Computed values

[r²SCAN] TaGa2 [Cmcm]: volume = 16.0 Å³ per atom
[HSE06] Hf4PdC3 [R-3m]: volume = 14.2 Å³ per atom
[r²SCAN] CaZnSn [P63/mmc]: volume = 25.0 Å³ per atom; vs experimental value: CaZnSn (P63mc): volume = 23.86 Å³/atom (diffraction)
[r2SCAN+rVV10] Zr₄BN₃ [R-3m, No. 166]: volume = 12.6 Å³ per atom
[r2SCAN+rVV10] Ca₃Cu₂Ge₃O₁₂ [Ia-3d, No. 230]: volume = 11.4 Å³ per atom
[r2SCAN+rVV10] calcium bismuth scandium selenide CaBiScSe₄ [P2/m, No. 10]: volume = 26.5 Å³ per atom
[r2SCAN+rVV10] Y₄AsTe₃ [Cmmm, No. 65]: volume = 27.9 Å³ per atom
[r2SCAN+rVV10] (NO₂)₈Ir(AsF₆)₇F₆ [P-1, No. 2]: volume = 12.1 Å³ per atom
[r2SCAN+rVV10] Sc₅Ga₃ intermetallic [Pbam, No. 55], non-spin-polarized: volume = 20.2 Å³ per atom
[r2SCAN+rVV10] Lu₃Pt₄ intermetallic [R-3, No. 148]: volume = 19.0 Å³ per atom
[r2SCAN+rVV10] silver tungsten sulfide Ag₂WS₄ [I-42m, No. 121]: volume = 23.9 Å³ per atom
[r2SCAN+rVV10] Bi₈ReAs₇S₂₄ [P1, No. 1]: volume = 23.6 Å³ per atom
[r2SCAN+rVV10] scandium bismuth oxide Sc₂BiO [P6₃/mmc, No. 194]: volume = 17.4 Å³ per atom
[r²SCAN] Ca4PdCu3 [Pm]: volume = 23.5 Å³ per atom
[r2SCAN+rVV10] CuHg₂BS₄ [I-4, No. 82]: volume = 18.9 Å³ per atom
[r²SCAN] neodymium palladium platinum boride NdPdPt₂B [P4mm, No. 99]: volume = 16.3 Å³ per atom
[r2SCAN+rVV10] KLiTe2 [I-4m2]: volume = 32.0 Å³ per atom
[r2SCAN+rVV10] ilmenite CdTiO3 [R-3]: volume = 11.7 Å³ per atom; vs experimental value: volume = 11.85 Å³/atom (diffraction)
[r²SCAN] Mg₂Rh₃In intermetallic [Cmmm, No. 65]: volume = 15.3 Å³ per atom
[r2SCAN+rVV10] strontium gallium sulfide SrGa₂S₄ [Cccm, No. 66]: volume = 23.4 Å³ per atom
[r2SCAN+rVV10] Li₂CdSiTe₄ [I-42m, No. 121]: volume = 30.0 Å³ per atom
[r2SCAN+rVV10] mercury beryllium telluride Hg₂BeTe₃ [Cc, No. 9]: volume = 29.9 Å³ per atom
[r²SCAN] calcium lanthanum nitride CaLaN₄ [C2, No. 5]: volume = 13.9 Å³ per atom
[r²SCAN] NaAl(CO₃)(OH)₂ [Imma, No. 74]: volume = 9.7 Å³ per atom; vs experimental value: volume = 9.84 Å³/atom (diffraction)